Computed values

In experiments on CaF2 (Fm-3m), the volume is 13.59 Å³/atom (diffraction). When cotunnite-type CaF$_2$ is calculated with optB88-vdW, the volume is 12.5 Å³ per atom.